Task: estimate the HSE06 result for LiGeSbSe3 (#31).
Answer: calculated energy band gap 0.36 eV

Q: What does r2SCAN give for a neutral C vacancy (V(C)) in HfNb2C2 (#166) (C-rich)?
A: The E_form is 2.63 eV.

Q: What does r2SCAN give for Ca2Cu2Ge3 (Cmcm)?
A: The magnetization M is 0.00 μ_B/atom.

Task: estimate the r2SCAN result for the (102) surface of CaMnFeGe2 (P4/nmm).
Answer: E_surf 1.14 J/m2

Task: estimate the r2SCAN result for BaTi2O5 (C2).
Answer: high-frequency dielectric constant ε∞ (r2SCAN) 4.89

Task: estimate the r2SCAN result for NiAs-type ScTe.
Answer: γ (most stable face and termination) 0.44 J/m2 and work function of the most stable termination of the lowest-energy surface 3.81 eV

Task: estimate the r2SCAN result for DyGa (Cmcm).
Answer: E_f -0.75 eV atom⁻¹

Task: estimate the r2SCAN result for the ordered CaGe0.9375Si0.0625O3(011) surface (#2).
Answer: E_surf 1.33 J/m2

Task: estimate the r2SCAN result for a neutral O vacancy (V(O)) in NaNb2O4(AsO4) (#14).
Answer: net moment change per monovacancy (ΔM_vac) 0.00 μB

Task: estimate the r2SCAN result for La5N4 (#87).
Answer: calculated density 6.68 g cm⁻³, E_hull (compound itself excluded from the hull) 20 meV/atom, cohesive energy per atom 5.67 eV atom⁻¹ and electronic density of states at the Fermi level N(EF) 0.41 per eV per atom

Q: What does r2SCAN give for the ordered ScTe0.8Se0.2(001) surface (#12)?
A: The E_surf is 0.64 J/m2.

Q: What does G₀W₀@r²SCAN give for GeAs2Se4 (#166)?
A: The calculated Eg^G₀W₀ is 0.68 eV.

Task: estimate the HSE06 result for Na2MgSnTe4 (#5).
Answer: calculated energy band gap 1.74 eV

Q: What does r2SCAN give for GdO(NO3) (#39)?
A: The calculated density is 5.07 g cm⁻³, the E_hull (compound itself excluded from the hull) is 2 meV/atom and the cohesive energy per atom is 5.13 eV atom⁻¹.

Task: estimate the a hydrogen-like model (on r²SCAN's band mass) result for Al at an interstitial site (Al(i)) in ordered MgGe0.5Si0.5N2 (#31) (remark: a hydrogen-like estimate).
Answer: donor level below the CBM 0.06 eV

Q: What does r2SCAN give for NbOsSi (#62)?
A: The calculated density is 11.55 g cm⁻³, the E_hull (compound itself excluded from the hull) is -138 meV/atom, the cohesive energy per atom is 7.04 eV atom⁻¹ and the electronic density of states at the Fermi level N(EF) is 0.64 per eV per atom.

Q: What does HSE06 with spin-orbit coupling give for NbSe2Br2 (#2)?
A: The difference between the direct and fundamental band gaps (HSE06+SOC) is 0.07 eV and the Eg(HSE06) − Eg(HSE06+SOC) is 0.01 eV.

Task: estimate the r²SCAN+rVV10 result for InSe (R-3m).
Answer: compression modulus 28 GPa
When InSe (γ, R3m) is measured, the bulk modulus is 24 GPa (single crystal, single-crystal XRD).

Q: What does r2SCAN give for Fe5Co4Ge (#166)?
A: The rigidity modulus is 113 GPa and the elastic modulus (E) is 287 GPa.

Q: What does r²SCAN+rVV10 give for IrN2 (P21/c)?
A: The E_f is 0.22 eV atom⁻¹.

Task: estimate the r²SCAN+rVV10 result for Sc2SeS2 (#70).
Answer: magnetization M 0.00 μ_B/atom

Task: estimate the r²SCAN+DMFT at 600 K with a fixed double counting result for Zr2CoNi6 (#12) (double counting: fixed, kelvin: 600).
Answer: minimum of the magnetic-ion character at the VBM and at the CBM (DMFT, 0 if gapless or if the gap is set by a wide band) 0.00 %

Q: What does HSE06 give for Cs2Pd(BrO3)6 (R-3)?
A: The calculated energy band gap is 3.45 eV.

Task: estimate the r²SCAN+rVV10 result for Sc5PTe4 (#166).
Answer: calculated density 5.35 g cm⁻³, E_hull (compound itself excluded from the hull) 71 meV/atom, cohesive energy per atom 4.86 eV atom⁻¹ and electronic density of states at the Fermi level N(EF) 0.60 per eV per atom

Q: What does r2SCAN give for BiMgO3 (R3)?
A: The mean atomic volume is 12.6 Å³/atom.

Task: estimate the r²SCAN+rVV10 result for CrZn16Sn15Sb16As16 (#1).
Answer: E_f -0.14 eV atom⁻¹

Q: What does r²SCAN+rVV10 give for the (221) surface of L12 Pt3Sn (Pm-3m)?
A: The E_surf is 1.89 J/m2.

Task: estimate the r²SCAN+rVV10 result for CrHfTe4 (#10).
Answer: mean atomic volume 28.5 Å³/atom

Task: estimate the r²SCAN+rVV10, against HSE06's band edges result for Rh on N's site in C5H4O2N4 (P-1).
Answer: donor level below the CBM 2.57 eV, EA − EV 2.52 eV and depth of the deepest CTL from the closest band edge 0.64 eV

Q: What does r2SCAN give for the Nd2Co3Al9(110) surface (#63) (no spin)?
A: The E_surf is 1.62 J/m2.

Task: estimate the G₀W₀@r²SCAN result for orthorhombic BaZn2As2 (start: r²SCAN).
Answer: G0W0-corrected r2SCAN minimum direct band gap 0.88 eV and r2SCAN-based G0W0 direct–fundamental gap difference 0.00 eV

Task: estimate the r2SCAN result for Na2Ti6O13 (#12).
Answer: mean atomic volume 12.2 Å³/atom
Experimentally, it has a volume of 12.20 Å³/atom (diffraction).